First-principles data

When ZrHf2Se6 [P-31m, trigonal] is calculated with r2SCAN meta-GGA, the volume per atom is 27 A^3/atom. When HeCs2PdI6 [Fm-3m] is calculated with r²SCAN+rVV10, the magnetic moment is 0.0 μB per atom. We ran r2SCAN meta-GGA on BaTeF6 [Pm] and found that its volume per atom is 16 A^3/atom. Measurements on BaTeF6 (Fdd2) find a volume of 16.11 Å³/atom (diffraction). When MgWO4 [C2/m] is calculated with an optimally tuned hybrid (PBE-based, with a spin-orbit correction), the excess of the minimum direct energy gap over Eg as predicted by the optimally tuned hybrid is 0.22 eV. We ran r2SCAN meta-GGA on FeB-type MnB and found that its volume per atom is 8 A^3/atom. Experiment gives MnB (Pnma) a volume of 8.58 Å³/atom (diffraction). We ran r2SCAN meta-GGA on Al6Rh4Sc [P-6m2, hexagonal] and found that its formation energy is -0.8 eV atom⁻¹. When Li3Rh [P-3m1] is calculated with r²SCAN+D4, from the Fermi surface, the average plasma frequency is 4.84 eV. We ran HSE06 hybrid DFT on LiLaO(OH)2 [Fmmm] and found that its theoretical band-gap energy is 4.6 eV. When YCa2KO4 [Fmm2, orthorhombic] is calculated with r2SCAN meta-GGA, the ρ_calc is 3.83 g/cm^3 and the atomization energy per atom is 5.53 eV atom⁻¹. We ran vdW-DF3-opt2 on Sn2SrP2 [R-3m, rhombohedral] and found that its volume per atom is 26 A^3/atom. When β-Rb2C2O4 is calculated with HSE06 hybrid DFT (remark: without LO-TO splitting), the highest Γ-point phonon frequency is 1695 cm⁻¹. When SnZrS4 [P2/m, monoclinic] is calculated with r²SCAN+rVV10, the volume per atom is 23 A^3/atom. When PtZrP [Pnma, orthorhombic] (wavelength: 633, thickness: 10) is calculated with PBEsol, for the best-conducting or the mean polarisation, the lowest plasmon resonance energy (max-conductivity or avg. polarization) is 21.06 eV. When GaZn2Cu [Pnma, orthorhombic] is calculated with r2SCAN meta-GGA, the formation energy is 0.0 eV atom⁻¹. When CsSb3Te2 [Cm, monoclinic] is calculated with r²SCAN+rVV10, the energy above the convex hull of competing phases is 78 meV atom⁻¹. When Zn3LiKO4 [Cm, monoclinic] is calculated with HSE06 hybrid DFT, the theoretical band-gap energy is 3.3 eV.